Simulation summary

Q: What does PBE+D3 give for chalcopyrite CuInSe2 in I-42d?
A: The elastic stiffness c33 is 77.3 GPa, the elastic stiffness c44 is 30.7 GPa and the elastic stiffness c66 is 30.4 GPa.

Q: What does an optimally tuned hybrid give for jeppeite (K2Ti6O13) in C2/m (on the r2SCAN structure)?
A: The theoretical min. direct gap is 4.88 eV.
Experiment gives it a band gap of 3.5 eV (powder).

Q: What does RPBE give for tungsten?
A: The elastic stiffness c33 is 506 GPa, the elastic stiffness c44 is 141 GPa and the elastic stiffness c66 is 141 GPa.
As measured, it has a C44 of 151 GPa (bcc, single crystal, 298 K).

Task: estimate the BLYP result for Th3Si2 in P4/mbm, No. 127.
Answer: ΔEf -0.54 eV atom⁻¹
When it is measured, the formation enthalpy is -279.6 kJ/mol, or -0.5796 eV/atom (298 K).

Task: estimate the optB86b-vdW result for terbium vanadate in I4_1/amd, No. 141.
Answer: atomic volume 13.5 Å3/atom
Experimentally, it has a volume of 13.58 Å³/atom (diffraction).

Q: What does r2SCANh give for B2 NiGa in Pm-3m?
A: The ΔEf is -0.40 eV atom⁻¹.
As measured, it has a formation enthalpy of -89.81 kJ/mol (powder, 298 K, direct synthesis calorimetry).

Q: What does HSEsol give for tetragonal BaO2 in I4/mmm?
A: The atomic volume is 15.9 Å3/atom.
In the lab, it shows a volume of 16.52 Å³/atom (diffraction).

Q: What does PBE give for sulvanite copper niobium sulfide?
A: The ΔEf is -0.62 eV atom⁻¹.

Q: What does PBE give for IrS2 in Pnma?
A: The ΔEf is -0.41 eV atom⁻¹.
Measurements on IrS2 (Pnma) find a formation enthalpy of -0.4768 eV/atom.

Q: What does HSE06 give for copper nitride in Pm-3m, No. 221?
A: The ΔEf is 0.20 eV atom⁻¹.
In experiments on Cu3N (Pm-3m), the formation enthalpy is 74.4 kJ/mol (D0_9, 298.15 K).

Task: estimate the PBEsol result for L12 FePd3.
Answer: ΔEf -0.08 eV atom⁻¹
In experiments on FePd3 (Pm-3m), the formation enthalpy is -63.99 kJ/mol, or -0.1658 eV/atom (high-temperature direct synthesis calorimetry).

Q: What does RPBE give for rutile NiF2 in P42/mnm (remark: in its own antiferromagnetic order)?
A: The magnetic moment per atom is 0.00 μ_B/atom.

Task: estimate the r2SCAN0 result for cubic rubidium sulfide.
Answer: theoretical min. direct gap 4.17 eV

Q: What does LDA give for cesium tin(IV) iodide in Fm-3m, No. 225?
A: The lattice parameter a is 11.283 Å.
In the lab, it shows a = 11.628 Å (293 K, diffraction).

Task: estimate the r2SCAN0 result for B2 ZrRu.
Answer: atomic volume 17.2 Å3/atom
In the lab, it shows a volume of 17.16 Å³/atom (diffraction).

Task: estimate the RPA result for B2 ScAg in Pm-3m, No. 221 (geometry: r2SCAN).
Answer: E_coh 3.58 eV atom⁻¹

Task: estimate the rev-vdW-DF2 result for MoSi2-type OsAl2.
Answer: atomic volume 13.9 Å3/atom

Task: estimate the r2SCAN+rVV10, corrected for spin-orbit coupling result for rock-salt ytterbium phosphide.
Answer: ΔEf -1.53 eV atom⁻¹

Task: estimate the HSE06+D3 result for Ba3Bi2TeO9 in P-3c1, No. 165.
Answer: theoretical Eg 3.05 eV

Task: estimate the BEEF-vdW result for Heusler Co2TiSi.
Answer: atomic volume 11.9 Å3/atom

Q: What does HSEsol give for Sr-åkermanite (strontium magnesium disilicate)?
A: The atomic volume is 13.5 Å3/atom.
When Sr2MgSi2O7 (P-421m) is measured, the volume is 13.81 Å³/atom (293 K, diffraction).

Q: What does PBE0 give for ZrIrSn in P-62c?
A: The atomic volume is 19.0 Å3/atom.
Measurements on ZrIrSn (P-62m) find a volume of 18.88 Å³/atom (diffraction).

Q: What does HSE06 give for iridium triantimonide in Im-3, No. 204 (geometry: r2SCAN)?
A: The theoretical Eg is 0.69 eV.

Q: What does vdW-DF2 give for half-Heusler MnNiSb in F-43m, No. 216?
A: The longitudinal sound velocity is 4.32 km/s, the vT is 2.25 km/s and the ΘD is 281 K.
Experiment gives MnNiSb (F-43m) a Debye temperature of 312 K (bulk, from wave vector dependent scattering, inelastic neutron scattering).